Within PET-MAD-S 1.6 (machine-learned potential), cubic perovskite NbSrO3 [Pm-3m, No. 221] (remark: without LO-TO splitting) is found to have a top optical phonon of 639 cm-1. Within MACE-MPA-0 (machine-learned potential), MoLaSrRbO6 [F-43m, No. 216] (remark: without LO-TO splitting) is found to have a top optical phonon of 792 cm-1. FeMn [P4/mmm, No. 123] (-1.5% biaxial strain in the (100) plane) was studied in DFT (LDA) (remark: doubtful; without LO-TO splitting), where its top optical phonon equals 208 cm-1. fluorite-type NiSi2 (at 12 GPa) was studied in DFT (PBEsol) (remark: without LO-TO splitting), where its top optical phonon equals 372 cm-1. Within PET-OMat-S (machine-learned potential), CsCl-type FeTi (+3.6% biaxial strain in the (001) plane) (remark: without LO-TO splitting) is found to have a top optical phonon of 208 cm-1. Within DFT (PBE), TiSe2O6 [P21/c, No. 14] (+3% biaxial strain in the (100) plane) (remark: without LO-TO splitting) is found to have a top optical phonon of 861 cm-1. zinc-blende GaAs [F-43m, No. 216] was studied in optB88-vdW (remark: without LO-TO splitting), where its top optical phonon equals 252 cm-1. When it is measured, the highest zone-centre phonon is 267.5 cm⁻¹ (zone-centre TO phonon). Within MACE-MPA-0 (machine-learned potential), ZnSiN2 [P3m1, No. 156] (+0.75% biaxial strain in the (0001) plane) (remark: without LO-TO splitting) is found to have a top optical phonon of 955 cm-1. B8 BeS was studied in DFT (PBE) (remark: without LO-TO splitting), where its top optical phonon equals 584 cm-1. AlPS4 [P-42c, No. 112] (+3% biaxial strain in the (001) plane) was studied in DFT (LDA) (remark: without LO-TO splitting), where its top optical phonon equals 568 cm-1. GeZn2O3 [P63mc, No. 186] was studied in MACE-MPA-0 (machine-learned potential) (remark: without LO-TO splitting), where its top optical phonon equals 533 cm-1. Within MACE-MPA-0 (machine-learned potential), Sc3YIn2Ga3Sb9 [P31m] (remark: without LO-TO splitting) is found to have a top optical phonon of 204 cm-1. Within DFT (PBEsol), HfSiO4 [F-43m] (remark: without LO-TO splitting) is found to have a top optical phonon of 1071 cm-1. When HfSiO4 (I41/amd) is measured, the highest zone-centre phonon is 1018 cm⁻¹ (Raman spectroscopy). Ga2NP [P-4m2, No. 115] was studied in PET-MAD-S 1.6 (machine-learned potential) (remark: without LO-TO splitting), where its top optical phonon equals 512 cm-1. antifluorite Li2Te was studied in PBE+D2 (remark: without LO-TO splitting), where its top optical phonon equals 364 cm-1. LuOI [P4/nmm, No. 129] (+2% biaxial strain in the (001) plane, other dimensions held) was studied in PBE+D3(BJ) (remark: without LO-TO splitting), where its top optical phonon equals 506 cm-1. Hf2VCN2 [P3m1] was studied in PET-OMAD-S (machine-learned potential) (remark: without LO-TO splitting), where its top optical phonon equals 641 cm-1. Within PET-OMAD-S (machine-learned potential), ZrHfSi2 [Pmmm] (remark: without LO-TO splitting) is found to have a top optical phonon of 348 cm-1. Within PET-OMAD-S (machine-learned potential), TaNb2WGe4 [R3m] (remark: without LO-TO splitting) is found to have a top optical phonon of 259 cm-1. Al2Ga3InN6 [Cm, No. 8] was studied in PET-OMat-S (machine-learned potential) (remark: without LO-TO splitting), where its top optical phonon equals 752 cm-1. Within SevenNet-l3i5 (machine-learned potential), Pd2Pt2GeSi [Pmmm, No. 47] (remark: without LO-TO splitting) is found to have a top optical phonon of 339 cm-1. Within MACE-MPA-0 (machine-learned potential), GaLa2BO6 [Fm-3m, No. 225] (remark: without LO-TO splitting) is found to have a top optical phonon of 698 cm-1. cubic antiperovskite SnCa3O was studied in DFT (PBE) (remark: without LO-TO splitting), where its top optical phonon equals 281 cm-1. Within revPBE, tetragonal TiH2 (+1% biaxial strain in the (110) plane, other dimensions held) (remark: without LO-TO splitting) is found to have a top optical phonon of 1292 cm-1.